DFT results

formula & space group & system & expt. & theory & remark & result \\
\hline
FeCr2S4 & C2/m & -1.6% biaxial strain in the (001) plane & unstrained FeCr2S4 (cubic spinel, Fd-3m): highest zone-centre phonon = 380 cm⁻¹ (single crystal, FIR reflectivity) & r²SCAN & without LO-TO splitting & highest phonon wavenumber at q = 0 (without LO–TO splitting) 454 cm⁻¹ \\
Zr2As & I4/mmm & +2% uniaxial strain along [001], other dimensions held & - & LDA & - & D(E) averaged from about 0.2 eV below to about 0.2 eV above E$_F$ 0.626 states/eV per atom \\
rhombohedral GaAlB$_2$N$_4$ & R3m & +1% isotropic strain within the (0001) plane & - & PBEsol & without LO-TO splitting & highest phonon wavenumber at q = 0 (without LO–TO splitting) 1141 cm⁻¹ \\
orthorhombic Ga$_2$AlAsP$_4$ & Amm2 & - & - & SCAN & - & D(E) averaged from about 0.2 eV below to about 0.2 eV above E$_F$ 0.185 states/eV per atom \\
orthorhombic Pt$_5$Tl & Cmmm & - & - & r²SCAN & - & mass density 20.08 g/cm3; average nearest-neighbour interatomic distance 2.792 angstrom; a-axis lattice constant 4.093 angstrom; b lattice parameter 12.07 angstrom; unit-cell edge length c 3.950 angstrom; average Tl-site bond length (12 nearest neighbors) 2.860 angstrom \\
triclinic Sr$_2$TlInBrCl$_5$ & P1 & - & - & vdW-DF-cx & doubtful & CBM effective mass 0.97 m0 \\
tetragonal KBiSn$_2$O$_6$ & P4mm & - & - & HSE06 & without LO-TO splitting & highest phonon wavenumber at q = 0 (without LO–TO splitting) 763 cm⁻¹ \\
tetragonal NaHg$_2$GaS$_4$ & I-42m & - & - & PBEsol & - & elastic tensor component C$_{13}$ 43.76 GPa; elastic tensor component C$_{33}$ 48.50 GPa; elastic tensor component C$_{44}$ 21.86 GPa; polycrystalline Poisson's ratio ν (Hill average) 0.367; v$_L$ (polycrystal) 3.565 km/s; transverse elastic wave velocity in the polycrystal 1.633 km/s \\
tetragonal MgCd$_4$Se$_2$Te$_3$ & I-4m2 & - & - & HSE06 & - & CBM effective mass 0.12 m0 \\
monoclinic Mg$_2$La$_2$Ag$_3$AuAl$_2$ & C2 & - & - & r²SCAN+SOC & - & cell volume per atom 22 Å³/atom \\
Ag2B & Pnnm & on the lattice of Pt2B & - & r²SCAN & - & D(E) averaged from about 0.2 eV below to about 0.2 eV above E$_F$ 0.453 states/eV per atom; free-carrier plasma energy averaged over all directions 7.230 eV; bulk resistivity × MFP, directional mean 7.715 10⁻¹⁶ Ω m² \\
orthorhombic Ga$_2$Al$_2$N$_3$As & Pmm2 & - & - & LAK & doubtful: it includes the strain energy of another functional's geometry & E$_f$ -0.7 eV atom⁻¹ \\
cubic ScRhPdCd & F-43m & at the lattice parameters of ScRhNiCd & - & HSE06 & - & D(E) averaged from about 0.2 eV below to about 0.2 eV above E$_F$ 0.437 states/eV per atom; average electron speed at the Fermi level 4.506 10⁵ m/s \\
tetragonal ZrAuAl$_2$ & P4/mmm & - & - & HSE06 & without LO-TO splitting & highest phonon wavenumber at q = 0 (without LO–TO splitting) 325 cm⁻¹ \\
hexagonal RbCdP & P6$_3$/mmc & - & - & PET-OMAD-S (machine-learned potential) & - & elastic tensor component C$_{44}$ 13.54 GPa; polycrystalline Poisson's ratio ν (Hill average) 0.230; v$_L$ (polycrystal) 3.654 km/s; transverse elastic wave velocity in the polycrystal 2.164 km/s; Debye temperature from elastic constants 231.2 K \\
monoclinic SrSn$_2$S$_3$ & C2/m & - & - & AM05 & - & cell volume per atom 25 Å³/atom \\
tetragonal LuCoPO & P4/nmm & +0.75% isotropic strain within the (001) plane & - & r²SCAN & - & lowest optical phonon frequency at Γ (imaginary shown as negative) 63.08 cm⁻¹ \\
SrRu2Si2 & I4/mmm & - & - & r²SCAN & - & mass density 6.264 g/cm3; average nearest-neighbour interatomic distance 2.551 angstrom; a-axis lattice constant 4.245 angstrom; unit-cell edge length c 10.18 angstrom; average Ru-site bond length (4 nearest neighbors) 2.360 angstrom \\
zircon-type hafnium silicate & - & (100) in-plane biaxial strain of +2%, no out-of-plane cell relaxation & - & RS-DDH & - & theoretical minimum direct band gap 8.242 eV \\
tetragonal Cu$_4$P & I4/m & at the lattice parameters of Cu$_4$As & - & HSE06 & - & D(E) averaged from about 0.2 eV below to about 0.2 eV above E$_F$ 0.269 states/eV per atom \\
RbCaIrH6 & F-43m & - & - & HSE06 & - & theoretical minimum direct band gap 4.459 eV; Voigt–Reuss–Hill shear modulus 9.03 GPa; Young's modulus (Voigt–Reuss–Hill average) 25.07 GPa; elastic tensor component C$_{11}$ 67.15 GPa; elastic tensor component C$_{12}$ 22.62 GPa; elastic tensor component C$_{44}$ 4.41 GPa \\
hexagonal YAu$_2$Ga$_3$ & P6/mmm & - & - & MS2 & - & D(E) averaged from about 0.2 eV below to about 0.2 eV above E$_F$ 0.294 states/eV per atom \\
orthorhombic ZnAg$_3$ & Pmmm & - & - & PBEsol & - & lowest optical phonon frequency at Γ (imaginary shown as negative) 65.52 cm⁻¹; total EPC strength λ 0.253; average distance an electron travels between collisions at 300 K 23.23 nm \\
indium antimonide-I & - & - & volume = 34.12 Å³/atom (diffraction) & r²SCAN & - & cell volume per atom 35 Å³/atom \\
wurtzite BP & P63mc & -3% biaxial strain in the (0001) plane & unstrained BP (F-43m): volume = 11.77 Å³/atom (diffraction) & r²SCAN & - & cell volume per atom 11 Å³/atom \\
Al5P3AsSb & R3m & - & - & TASK & - & theoretical minimum direct band gap 1.908 eV \\
PdGaIn4 & P4/mmm & - & - & rSCAN & - & theoretical band gap E$_g$ 0.0 eV \\
CsFeF6 & R-3m & on the lattice of FrFeF6 & - & r²SCAN & without LO-TO splitting & highest phonon wavenumber at q = 0 (without LO–TO splitting) 679 cm⁻¹ \\
tetragonal Pd$_5$GaSe & P4/mmm & - & - & r²SCAN & - & D(E) averaged from about 0.2 eV below to about 0.2 eV above E$_F$ 0.492 states/eV per atom \\
monoclinic CuAlSTe & Cc & +2% isotropic strain within the (001) plane & - & PBEsol & doubtful & static dielectric constant 11 \\
rhombohedral Ba$_3$Mg$_3$Sb$_2$AsH$_3$ & R3 & - & - & LAK & - & hole eff. mass (directional harmonic avg.) 0.784 m0 \\
trigonal Pt$_3$Se$_4$Te$_2$ & P3m1 & under 2 GPa & - & r²SCAN+D3(BJ) & - & volumetric change -3.814 % \\